First-principles data

* AlNbC2 (space group P4/mmm): DFT-LDA average DOS within approximately ±0.2 eV of the Fermi level 0.231 states/eV per atom, avg. Fermi velocity vF 4.819 10⁵ m/s
* Mg6SeS2Te3 (space group P31m), -0.5% biaxial strain in the (0001) plane: r2SCAN0 theoretical band-gap energy 3.4 eV
* Al2B4As3PSb2 (space group Cm), +3% uniaxial strain along [010]: PET-OMat-S (machine-learned potential) volume per atom 19 A^3/atom
* Bi2LaInO6 (space group R3): r2SCAN+rVV10 theoretical smallest direct gap 3.500 eV
* LuPd4 (space group I4/m): BEEF-vdW volume per atom 17 A^3/atom
* B4N2PBi (space group Cm): r2SCAN meta-GGA volume per atom 13 A^3/atom
* TiRuAl5 (space group P4/mmm), -3% biaxial strain in the (001) plane: PET-OMAD-S (machine-learned potential) volume per atom 15 A^3/atom
* As2TeO6 (space group Aea2): DFT-LDA (remark: doubtful: it includes the strain energy of another functional's geometry) formation energy from the elements -1.3 eV atom⁻¹
* Pb5HgSe6 (space group C2/m), +0.75% biaxial strain in the (001) plane: HSE06 hybrid DFT volume per atom 29 A^3/atom
* ZnTe (space group I4/m): PET-OMAD-S (machine-learned potential) volume per atom 34 A^3/atom; vs expt.: ZnTe (F-43m): volume = 28.08 Å³/atom (diffraction)
* NbW2S6 (space group Cm): BEEF-vdW average DOS within approximately ±0.2 eV of the Fermi level 0.333 states/eV per atom
* ordered Ba0.5Sr0.5NiZnGe2 (space group C222): DFT (PBEsol) volume per atom 19 A^3/atom
* FeCo2Pt4Ni (space group P2/m): EAM (force field) volume per atom 13 A^3/atom
* ordered Ta0.6Nb0.4C (space group Immm), +2.25% biaxial strain in the (010) plane: PET-OMat-S (machine-learned potential) energy difference ΔE with respect to the unstrained lattice 23.07 meV per atom, mean in-plane stress σ∥ (positive = tensile) 13.81 GPa
* Li3MgO (space group Pm-3m): HSE06 hybrid DFT bulk modulus K 38 GPa
* SrY3Mg4 (space group P4/mmm): r2SCAN meta-GGA theoretical band-gap energy 0.0 eV